Simulation summary

Task: estimate the GGA-PBEsol result for Zr₃GaC [Cmcm].
Answer: volume 17.3 Å³ per atom

Q: What does r²SCAN give for Ba₂PbMoO₆ [C2/m] (remark: doubtful)?
A: The mean electron mass is 0.62 electron masses.

Task: estimate the r²SCAN result for Cs₂Rb₂KCuSb₂ [R3̄m] (under biaxial strain of +1% in the (101̄0) plane).
Answer: energy relative to the unstrained cell 0.655 meV/atom and mean in-plane stress, positive in tension 0.279 GPa

Q: What does PET-OMat-S (machine-learned potential) give for NbNi₂ [Fd3̄m] (under biaxial strain of +0.8% in the (001) plane)?
A: The volume is 13.1 Å³ per atom.

Task: estimate the r²SCAN result for Pt₄Cd₃Al [I4/mmm] (keeping the Pt₄Zn₃Al lattice).
Answer: mean distance to the nearest neighbour 2.635 Å and mean distance from the Cd site to its 12 nearest neighbours 2.742 Å

Q: What does PET-OMat-S (machine-learned potential) give for GaAl2Bi3 [P3m1]?
A: The lowest optical phonon at the zone centre (negative if imaginary) is 21.27 cm⁻¹.

Q: What does r2SCAN+rVV10 give for W2MoVTe8 [P3m1] (-0.75% biaxial strain in the (0001) plane)?
A: The net moment is 0.08 μB per atom.

Q: What does r²SCAN give for AgCu3Al8 [C222]?
A: The volume is 15.1 Å³ per atom.

Task: estimate the SevenNet-l3i5 (machine-learned potential) result for Hf₂FeIr₃ [Cmmm] (uniaxial [001] strain of +1.5%, laterally clamped).
Answer: energy relative to the unstrained cell 3.989 meV/atom and uniaxial stress, positive in tension 5.239 GPa

Task: estimate the SevenNet-l3i5 (machine-learned potential) result for Ba₂AlO₄ [I4/mmm].
Answer: shear modulus (Hill average) 38.71 GPa, Young's modulus (Hill average) 100.5 GPa, elastic constant C11 132.6 GPa, elastic constant C12 67.35 GPa, elastic constant C13 54.55 GPa and elastic constant C33 132.0 GPa

Task: estimate the r²SCAN result for Mg3Cd2ZnTe6 [P-4m2] (+1% uniaxial strain along [001]).
Answer: calculated smallest direct gap 1.990 eV

Task: estimate the r2SCAN+rVV10 result for HgBi₂O₄ [C2/m] (remark: doubtful: it relaxed to a cell whose proportions differ from the given one's by over 8%).
Answer: mean electron mass 0.83 electron masses

Q: What does mTASK give for Sc₄RuCo [P4/mmm]?
A: The density of states within about 0.2 eV of the Fermi level is 0.301 states/eV per atom, the spin polarisation near the Fermi level is 67.03 % and the largest spin moment on one atom is 1.445 μB.

Q: What does rVV10 give for W₂TiO₆ [P6̄m2] (remark: without LO-TO splitting)?
A: The top optical phonon is 714 cm⁻¹.

Task: estimate the MACE-MPA-0 (machine-learned potential) result for Y₂Pt₃PdGa₂ [P3m1].
Answer: volume 19.2 Å³ per atom

Task: estimate the PET-MAD-S 1.6 (machine-learned potential) result for Ba₂Pd₃O₅ [Cmmm] (under 15 GPa pressure).
Answer: volume 14.0 Å³ per atom

Measurements on C10H15N3O8 (P1) at ambient pressure find a volume of 8.78 Å³/atom (291 K, diffraction).
Q: What does rVV10 give for C₁₀H₁₅N₃O₈ [P1] (under 4 GPa pressure)?
A: The volume is 7.5 Å³ per atom.

Task: estimate the GGA-PBEsol result for Tl₄SnSe₈ [R3m] (-0.75% uniaxial strain parallel to [0001]).
Answer: calculated band gap 0.00 eV

Q: What does GGA-PBEsol give for SrPbSSe [R3m] (keeping the SrCaSSe lattice)?
A: The shear modulus (Hill average) is 32.79 GPa, the Young's modulus (Hill average) is 85.12 GPa, the elastic constant C11 is 110.7 GPa, the elastic constant C12 is 38.60 GPa and the elastic constant C13 is 59.28 GPa.

Q: What does r²SCAN give for zinc-blende gallium antimonide [F4̄3m] (under biaxial strain of -0.8% in the (001) plane)?
A: The volume is 28.6 Å³ per atom.

Task: estimate the GGA-PBEsol result for MgTaPt₂ [Fm3̄m].
Answer: bulk modulus 202 GPa

Q: What does GGA-PBEsol give for La₄Au₃Li [Pmm2] (keeping the La₄Au₃Zn lattice)?
A: The elastic Debye temperature is 103.1 K.

Q: What does PET-OMAD-S+D3(BJ) (machine-learned potential) give for AlGeS₃ [P3̄1m]?
A: The bulk modulus is 41 GPa.

Q: What does vdW-DF give for TiPt₂S₂Se₄ [P3m1]?
A: The density of states within about 0.2 eV of the Fermi level is 0.213 states/eV per atom.